CuAg [P-6m2, hexagonal] by DFT (PBEsol) => lowest zone-center optical phonon frequency (negative if imaginary) 95.28 1/cm, phonon-induced electrical resistivity parallel to the basal plane at room temperature 3.377 uOhm cm, e-ph resistivity at room temperature (I ∥ c) 3.283 uOhm cm, λ_ep 0.217, conduction-electron mean free path at room temperature 24.50 nm
CsInS2 [I-4m2, tetragonal] by DFT (PBEsol) => ΔE_f -0.94 eV atom⁻¹
BeAg2TiS4 [I-42m, tetragonal], uniaxial strain ε = -2% along [100] by TPSSh => theoretical energy gap 1.67 eV
Hf4AgZnN2 [P-6m2, hexagonal] by DFT (PBEsol) => elastic tensor component C33 251.0 GPa, elastic tensor component C44 31.19 GPa, polycrystalline Poisson's ratio ν (Hill average) 0.335, longitudinal wave speed c_L in a polycrystal 4.359 km s⁻¹, v_t (polycrystal) 2.171 km s⁻¹, Debye temperature from elastic constants 291.0 K
Y2ScInN4 [Cmmm] by LAK => theoretical direct gap E_g,dir 1.492 eV
GeSiO4 [P2221, orthorhombic] by HSE06 hybrid DFT => density ρ 2.893 g/cc, ⟨d_NN⟩ 1.656 Å, unit-cell parameter a 5.033 Å, unit-cell edge length b 7.524 Å, c-axis lattice parameter 4.993 Å, mean Ge-site bond distance (CN = 4) 1.731 Å
SnSeTe [P-3m1], +1.5% biaxial strain in the (0001) plane by rVV10 (remark: without LO-TO splitting) => highest Γ-point phonon frequency 143 1/cm
MgLa3Y2 [P4/mmm], -0.75% uniaxial strain along [110] by r2SCAN meta-GGA (remark: doubtful: it relaxed to a cell whose proportions differ from the given one's by over 8%; without LO-TO splitting) => highest Γ-point phonon frequency 202 1/cm
Ru2Al3 [I4/mmm] by DFT (PBEsol) (remark: without LO-TO splitting) => highest Γ-point phonon frequency 409 1/cm
LiAg2SbS4 [I-4, tetragonal], +1% axial strain along [110] at fixed cross-section by HSE06 hybrid DFT => theoretical direct gap E_g,dir 1.972 eV, energy relative to the unstrained structure 0.470 meV atom⁻¹, axial stress under uniaxial loading (tensile positive) 0.646 GPa
SrSnO3 [Cmcm, orthorhombic] by HSE06 hybrid DFT => theoretical energy gap 4.12 eV; vs measured: SrSnO3 (orthorhombic, Pnma): optical gap = 3.88 eV (powder, UV-Vis reflectance)
In2GaAsSb2 [P3m1, trigonal] by MACE-MPA-0 (machine-learned potential) (remark: without LO-TO splitting) => highest Γ-point phonon frequency 204 1/cm
Cs2VI3F [Immm, orthorhombic] by r2SCAN meta-GGA => lowest zone-center optical phonon frequency (negative if imaginary) 27.29 1/cm
In2Ga2S3Se [R3m, rhombohedral], -1% (0001) biaxial strain by r2SCAN+D3(BJ) (remark: without LO-TO splitting) => highest Γ-point phonon frequency 331 1/cm
SiC [P3m1] by DFT-LDA => mean atomic volume 10.2 A^3/atom; vs measured: SiC (R3m): volume = 10.33 Å³/atom (diffraction)
LiAgAl2Se4 [I-42m] by DFT (PBEsol) => elastic tensor component C33 67.33 GPa, elastic tensor component C44 19.39 GPa, polycrystalline Poisson's ratio ν (Hill average) 0.343, longitudinal wave speed c_L in a polycrystal 4.134 km s⁻¹, v_t (polycrystal) 2.024 km s⁻¹, Debye temperature from elastic constants 237.1 K
galena (PbS) [Fm-3m], +0.5% uniaxial strain along [110] by DFT-LDA => lowest zone-center optical phonon frequency (negative if imaginary) 76.25 1/cm
YZr2Au [P4mm, tetragonal] by MACE-MPA-0 (machine-learned potential) => elastic tensor component C44 41.52 GPa, polycrystalline Poisson's ratio ν (Hill average) 0.307, longitudinal wave speed c_L in a polycrystal 3.875 km s⁻¹, v_t (polycrystal) 2.045 km s⁻¹, Debye temperature from elastic constants 236.9 K
HfSe [F-43m, cubic] by HSE06 hybrid DFT (remark: doubtful: it includes the strain energy of another functional's geometry) => ΔE_f -0.39 eV atom⁻¹
LaCu4In [F-43m, cubic] by vdW-DF3-opt1 => G_Hill 40.02 GPa, E_Hill 106.6 GPa, elastic tensor component C11 146.3 GPa, elastic tensor component C12 85.33 GPa, elastic tensor component C44 48.00 GPa, polycrystalline Poisson's ratio ν (Hill average) 0.332
FeSi-type RuSi, uniaxial strain ε = +1.5% along [001] by HSE06 hybrid DFT => theoretical energy gap 0.66 eV; vs measured: unstrained RuSi (P213): band gap = 0.31 eV (activated resistivity)
Ca2InSbO6 [C2/m, monoclinic] by RS-DDH => theoretical energy gap 4.66 eV; vs measured: Ca2InSbO6 (P21/c): band gap = 4.5 eV (powder, diffuse reflectance)
cubic perovskite RbCaBr3 by M06-SX => theoretical energy gap 5.37 eV
Ta3NbHf2C6 [P3m1] by DFT (PBEsol) => ΔE_f -0.81 eV atom⁻¹
Cu3Sn [Pm-3m, cubic] by LDA (VWN) => density of states within about 0.2 eV of the Fermi energy 0.290 states/eV per atom, mean carrier speed at the Fermi energy 10.79 10⁵ m/s
Mg3Zn3S2Se2Te2 [P1, triclinic] by DFT (PBEsol) (remark: doubtful) => static relative permittivity 9.2
K2NaAsBr2Cl4 [I4/mmm] by r2SCAN+rVV10 => mean atomic volume 28.4 A^3/atom
AgBS2 [P21] by PET-OMAD-S (machine-learned potential) => K_0 41 GPa
Ca2IrRhN2 [Pmmm, orthorhombic] by PET-OMat-S (machine-learned potential) => K_0 100 GPa
Ag3Cd [Pm-3m], on the lattice of Ag3In by PBEsol+SOC (remark: without LO-TO splitting) => highest Γ-point phonon frequency 153 1/cm
Li3Ti3Ir3Sn2Si [Imm2, orthorhombic] by AM05 => mixing energy relative to LiTiIrSn and LiTiIrSi in the F-43m structure 7.438 meV atom⁻¹
Ge2C3 [C2/m, monoclinic] by HSE06 hybrid DFT (remark: doubtful: two programs disagree under PBEsol) => theoretical energy gap 1.26 eV